Within DFT-r2SCAN, Mo₂S₃ (space group #11) (+1.5% uniaxial strain along [010]) is found to have a volume of 17 Å³/atom. When unstrained Mo2S3 (P21/m) is measured, the volume is 16.48 Å³/atom (diffraction). Within SG4, YRu2Cd3 (space group P6/mmm) (at 10 GPa) is found to have a volume of 18 Å³/atom.